DFT results

Formula, Space group, Theory, Remark, Volume [Å³/atom], measured
CoLaSb2, #129, DFT (r2SCAN), -, 25, -
Mg3Pd2Pt, #123, DFT (PBEsol), -, 15, -
RbK2Br3, P-3m1, DFT (r2SCAN), -, 38, -
Al2NbNi, #119, PET-OMat-S (machine-learned potential), -, 15, -
CuFe2Sc3, #123, SevenNet-0 (machine-learned potential), -, 16, -
Sr2Ca2Mg, I4/mmm, DFT (r2SCAN), -, 43, -
Rb4Cd4O2SeS3, P1, DFT (PBEsol), -, 25, -
NbSe4Sn2Te4Zr, #6, rev-vdW-DF2, -, 29, -
Ag2S2SeSn, #36, DFT (PBEsol), -, 25, -
AuSe3SrY, #11, r2SCAN+D3(BJ), -, 26, -
Ga3GeY5, #8, hybrid DFT (HSE06), -, 25, -
Mn2Pd4InBi, C2/m, DFT (PBEsol), -, 16, -
Cd5Se6Zn, #157, Stillinger-Weber (force field), -, 27, -
La3O6Sc, #38, hybrid DFT (HSE06), -, 16, -
In2GaAlP2As2, C2, SevenNet-0 (machine-learned potential), -, 25, -
Ir2BiO6, P-31m, DFT (PBEsol), not the ground state, 13, -
Sc2Pd2Pt2Zn3, Cm, DFT (PBEsol), -, 15, -
AgCuGa2Se4, I-4, DFT (PBEsol), -, 23, -
AgAl4Cu3Pt2Rh2Ti4, #121, DFT (PBEsol), -, 14, -
ordered SnS0.2Se0.8, #139, DFT (r2SCAN), -, 27, -
Cr2RuV3, #123, DFT (PBEsol), -, 12, -
Ge2NiTa3Zr3, #189, DFT (r2SCAN), -, 18, -
ordered Y2AuIn0.5Ga0.5, #12, PET-MAD-S 1.6 (machine-learned potential), -, 24, -
Br3CsCuFr3, #38, DFT (PBEsol), -, 48, -
Pt2Au3Ag2, C2/m, EAM (force field), -, 16, -
potassium germyl (KGeH3), #11, DFT-LDA, -, 14, -
AlGaMgS2Se2, #1, hybrid DFT (HSE06), -, 24, -
VWO5, P4/n, PET-OMat-S (machine-learned potential), -, 15, -
InGa7Al2As2Sb8, Pm, DFT (r2SCAN), -, 28, -
ordered Rb0.5K1.5NaAs, #156, DFT (PBEsol), -, 33, -
BaIn2Ir, #160, DFT (PBEsol), -, 28, BaIn2Ir (Cmcm): volume 25.71 Å³/atom (diffraction)
Be2MgZn5S8, Amm2, SOGGA11, -, 19, -